1. Fe2PdNi (space group Pmm2): PET-OMat-S (machine-learned potential) mean atomic volume 12.6 Å3/atom
2. 3R-molybdenum ditelluride: optB88-vdW mean atomic volume 27.2 Å3/atom [experiment: MoTe2 (P63/mmc): volume 24.96 Å³/atom (diffraction)]
3. γ-TiCu (space group P4/nmm, no. 129), (110) plane strained biaxially by +1.5%: PBEsol mean atomic volume 14.1 Å3/atom [experiment: unstrained TiCu (P4/nmm): volume 14.22 Å³/atom (diffraction)]
4. AgPd2Sn (space group F-43m, no. 216): MACE-MPA-0 (machine-learned potential) mean atomic volume 17.4 Å3/atom
5. PtPd2GaAl2 (space group Cmmm, no. 65): PET-OMat-S (machine-learned potential) mean atomic volume 14.8 Å3/atom
6. 27R-SiC (space group R3m), +0.8% uniaxial strain along [11-20]: PET-MAD-S 1.6 (machine-learned potential) mean atomic volume 10.4 Å3/atom [experiment: unstrained SiC (27-layer polytype, R3m): volume 10.34 Å³/atom (diffraction)]
7. Sr2ZrFeO6 (space group Fm-3m, no. 225): r2SCAN (remark: doubtful) mean atomic volume 12.2 Å3/atom
8. La4AgAuCu2Se8 (space group P2, no. 3), +3% [010] uniaxial strain: PBEsol mean atomic volume 23.6 Å3/atom
9. Si2GeO6 (space group C222, no. 21), +1% [100] uniaxial strain: PET-OMat-S (machine-learned potential) mean atomic volume 14.9 Å3/atom
10. TiMnSi2 (space group Pmn21, no. 31): PBEsol mean atomic volume 12.9 Å3/atom
11. Cd2BiTaO6 (space group R-3, no. 148), (0001) plane strained biaxially by -1%: MACE-MPA-0 (machine-learned potential) mean atomic volume 14.1 Å3/atom
12. WMo2S6 (space group Cm), -1.5% biaxial strain in the (001) plane: PBE+D3(BJ) mean atomic volume 16.9 Å3/atom
13. rock-salt SrSe (space group Fm-3m): PET-OMAD-S (machine-learned potential) mean atomic volume 29.7 Å3/atom [experiment: volume 30.23 Å³/atom (diffraction)]
14. NaLiAs2Se4 (space group Cm, no. 8), -2% [010] uniaxial strain: PBEsol mean atomic volume 22.2 Å3/atom
15. In3GaSe2S2 (space group P3m1): PET-MAD-S 1.6+D3(BJ) (machine-learned potential) mean atomic volume 26.5 Å3/atom
16. Ni4Mg3Si3 (space group Pm, no. 6): PBEsol mean atomic volume 14.0 Å3/atom
17. WMoSi4 (space group P4/mmm): PBEsol mean atomic volume 13.4 Å3/atom
18. In4SbBi3 (space group I4mm, no. 107): PBE mean atomic volume 30.7 Å3/atom
19. palladium disulfide (space group Pbca, no. 61), (001) plane strained biaxially by -0.8%: vdW-DF-C09 (remark: doubtful: it relaxed to a cell whose proportions differ from the given one's by over 8%) mean atomic volume 17.5 Å3/atom [experiment: unstrained PdS2 (Pbca): volume 18.99 Å³/atom (diffraction)]
20. ZrSi2O6 (space group C222, no. 21): PET-OMat-S+D3(BJ) (machine-learned potential) mean atomic volume 17.2 Å3/atom
21. hexagonal palladium monotelluride: PBEsol mean atomic volume 21.0 Å3/atom [experiment: volume 21.17 Å³/atom (diffraction)]
22. SnGe3Se2Te2 (space group C2/m, no. 12): PBEsol mean atomic volume 24.8 Å3/atom
23. β-quartz silicon dioxide, (10-10) plane strained biaxially by -1.5%: BKS (force field) mean atomic volume 13.6 Å3/atom [experiment: unstrained SiO2 (P6222): volume 13.23 Å³/atom (diffraction)]
24. CuNiO2 (space group P4/mmm): PBEsol (remark: doubtful) mean atomic volume 8.8 Å3/atom